Compound & Space group & Case & Method & Remark & Result & experiment \\
\hline
AlAs & - & - & PBE+D3(BJ) & - & shear modulus (Hill average) 39.95 GPa; Young's modulus (Hill average) 101.1 GPa; elastic constant C11 107.2 GPa; elastic constant C12 54.01 GPa; elastic constant C44 52.48 GPa & shear modulus 44 GPa, Young's modulus 116 GPa, C11 119.9 GPa (zincblende), C12 57 GPa (zincblende, 298 K), C44 59 GPa \\
stannite CuZn₂InSe₄ & - & - & PBE & - & lattice constant a 5.802 Å; lattice constant c 11.63 Å; density 5.301 g/cm³; mean distance to the nearest neighbour 2.476 Å; shortest distance from Se to its first shell of neighbours 2.436 Å; longest distance from Se to its first shell of neighbours 2.637 Å & - \\
YAuS2O8 & Amm2 & - & MACE-MPA-0 (machine-learned potential) & - & formation energy -1.75 eV per atom & - \\
matlockite-type SrFBr & - & -3% uniaxial strain along [110] & PBE & - & mean electron effective mass 0.34 electron masses & - \\
PtNi2 & Immm & -3% uniaxial strain along [100] & optB86b-vdW & - & calculated band gap 0.00 eV & - \\
trigonal Pb₄Nb₂O₉ & P3̄m1, #164 & at 2 GPa & SevenNet-0 (machine-learned potential) & - & volume 16.1 Å³ per atom & - \\
trigonal CdZnTe₂ & P3m1, #156 & - & PET-OMat-S (machine-learned potential) & - & volume 32.9 Å³ per atom & - \\
orthorhombic CaLaCrO₄ & Cmcm, #63 & - & PBE+U & - & lattice constant a 5.482 Å; lattice constant b 12.17 Å; lattice constant c 5.506 Å & - \\
tetragonal GeO₂ & - & +1.5% biaxial strain in the (001) plane, other dimensions held & PBE & doubtful & mean electronic relative permittivity 4.735; long-wavelength refractive index (mean over directions) 2.176 & unstrained GeO2 (P42/mnm): electronic permittivity 4.4 (along c); unstrained GeO2 (tetragonal, rutile, P42/mnm): refractive index 2.05 \\
hexagonal ThAl₂ & P6/mmm, #191 & +1.2% uniaxial strain along [0001] & MACE-MPA-0 (machine-learned potential) & - & lowest optical phonon at the zone centre (negative if imaginary) 140.1 cm⁻¹ & - \\
tetragonal TaTiCN & P4/mmm, #123 & +3.6% shear strain between [001] and [100] & PBE & - & calculated band gap 0.00 eV & - \\
xenotime YPO4 & I41/amd & - & PET-OMAD-S (machine-learned potential) & - & lowest optical phonon at the zone centre (negative if imaginary) 109.9 cm⁻¹ & - \\
rhombohedral Sr₂NCl & R3̄m, #166 & -2% biaxial strain in the (0001) plane & CHGNet 0.3.0+D3(BJ) (machine-learned potential) & - & lowest optical phonon at the zone centre (negative if imaginary) 75.31 cm⁻¹ & - \\
hexagonal TiMoS₂Te₂ & P6̄m2, #187 & -1.5% biaxial strain in the (0001) plane & r2SCAN+rVV10 & - & net magnetic moment 0.04 μB per atom & - \\
L10 AuAg & P4/mmm, #123 & +1.5% uniaxial strain along [100] & SCAN & - & density of states within about 0.2 eV of the Fermi level 0.279 states/eV per atom; mean Fermi velocity 12.60 10⁵ m/s & - \\
tetragonal Li₄Cu₂GeSb & P4̄m2, #115 & - & PBEsol & - & density of states within about 0.2 eV of the Fermi level 0.212 states/eV per atom & - \\